Calculated properties

At the r²SCAN+rVV10 level, orthorhombic InLiTeSe (I2_12_12_1) (remark: no self-trapped carrier was found) shows an EST (hole) of 0.00 eV.

At the r2SCAN meta-GGA level, monoclinic zirconium nickel arsenide (Zr2NiAs) (P2_1/m) shows a G of 82 GPa and a Young's modulus of 208 GPa.

According to HSEsol, tetragonal In2GeTe4 (I-4) (NSP calculation) has a mean atomic volume of 35.0 Å³/atom.

According to an optimally tuned hybrid (PBE-based), cubic SnHfSrBaO6 (F-43m) has a tuned SR EXX fraction of 25.5 % and a position variance ⟨r²⟩ − ⟨r⟩² of the tuning Wannier function of 1.58 Å².

Measurements on CaTeO4 (Pna21) find a volume of 16.87 Å³/atom (293 K, diffraction). According to r²SCAN+rVV10, orthorhombic calcium tellurate (Pbcn) has a mean atomic volume of 13.6 Å³/atom.

At the r2SCAN meta-GGA level, the (11-20) surface of rhombohedral La3Cu2 intermetallic (R-3) shows an electron work function of 2.71 eV.

According to HSE06+D3, triclinic Pd8GeSe15O40 (P1) has a calculated Eg (with SOC) of 2.71 eV, a mass density of 5.02 g/cc and a formation energy with respect to competing phases of 46 meV/atom.

At the HSE06 hybrid DFT level, orthorhombic ZnHg2Se2S (Cmc2_1) shows a calculated bandgap of 0.81 eV.

At the r2SCAN meta-GGA level, orthorhombic AlNaP2S6 (Fdd2) shows a depth of the in-gap state of the self-trapped hole of 0.88 eV and an EST (hole) of 0.17 eV.

According to r²SCAN+rVV10, orthorhombic praseodymium copper germanide (Pr2CuGe3) (Fmmm) (remark: 78% if the elements aren't told apart) has a dominant facet family's share of the equilibrium crystal shape (ECS) area of 61 %.

At the r²SCANh level, monoclinic ordered Hg0.0625Zn1.9375OSe (C2) shows a mean atomic volume of 16.5 Å³/atom.

According to r²SCAN+rVV10, B2 GaRh(110) surface (Pm-3m) has an electron work function of 5.01 eV.

At the r²SCANh level, Cu2Al2TeSe3 (C2) shows a mean atomic volume of 23.0 Å³/atom.

According to r2SCAN meta-GGA, the (150) surface of LaAu4Ge2 (Cmmm) has an electron work function of 4.26 eV.

According to r2SCAN meta-GGA, orthorhombic SnCu2TeS2 (Cmc2_1) has a mass density of 5.37 g/cc, a formation energy with respect to competing phases of 53 meV/atom and an E_coh of 3.51 eV/atom.

At the r2SCAN meta-GGA level, the (130) surface of orthorhombic La2Ir2Ga intermetallic (Cmce) shows a surface formation energy of 1.06 J/m^2.

At the r2SCAN meta-GGA level, NiCo3As3S5 (R3) shows a mean atomic volume of 14.5 Å³/atom.

According to r²SCAN+rVV10, the (100) surface of CuC2N3 (Cmcm) has a surface formation energy of 0.19 J/m^2.

According to HSE06 hybrid DFT, delta-V2LiO5 has a calculated direct gap Eg^dir of 1.24 eV.

According to r2SCAN meta-GGA, the point defect He_i in monoclinic CoAl3 intermetallic (C2/m) has a binding energy Eb of one inserted He atom of -1.93 eV, a ΔV on adding one He atom of 4.2 Å^3 and a Δμ_tot of the cell upon incorporation of a single He atom of 0.00 Bohr magnetons.

According to r²SCAN+rVV10, orthorhombic gallium aluminum nitride (Ga2AlN3) (Imm2) has a bulk elastic modulus of 204 GPa.

According to r2SCAN meta-GGA, triclinic nickel palladium silicide (Ni7PdSi8) (P-1) (remark: 20% if the elements aren't told apart) has a dominant facet family's share of the equilibrium crystal shape (ECS) area of 10.8 %.

According to r2SCAN meta-GGA, cubic CaYAl4 intermetallic (F-43m) has a G of 56 GPa and a Young's modulus of 133 GPa.

According to r2SCAN meta-GGA, rhombohedral WTi12Zr3Ba16O48 (R3m) (remark: the magnetic order is undecided) has a net magnetic moment μ of 0.02 μB/atom.

At the r²SCANh level, tetragonal calcium tin molybdenum oxide (Ca7SnMo8O32) (I-4) shows a calculated bandgap of 3.14 eV.

According to r²SCAN+rVV10, monoclinic HgAg2GeTe2Se2(100) surface (C2) has a CBM depth below vacuum (semi-local functional) of 4.62 eV and an ionization potential (semilocal DFT) of 4.87 eV.

According to r2SCAN meta-GGA, monoclinic AgGe2As3 (Cc) has a G of 29 GPa and a Young's modulus of 75 GPa.

At the HSE06 hybrid DFT level, monoclinic titanium tin oxide (Ti3SnO8) (P2) shows a minimum vertical separation between the two lowest conduction bands near the CBM (HSE06, up to 5 eV) of 0.39 eV.

According to r2SCAN meta-GGA, D8m pentavanadium trisilicide(310) surface has an electron work function of 4.30 eV.

At the r²SCAN+rVV10 level, Ta6Mo (C2/m) shows a bulk elastic modulus of 214 GPa.

At the r2SCAN meta-GGA level, orthorhombic Y2Cu5Al5 intermetallic (Pmmm) shows a formation energy of -0.48 eV/atom.

According to r2SCAN meta-GGA, tetragonal ordered Zr2Sn0.125Si0.875 (I422) has a G of 92 GPa and a Young's modulus of 222 GPa.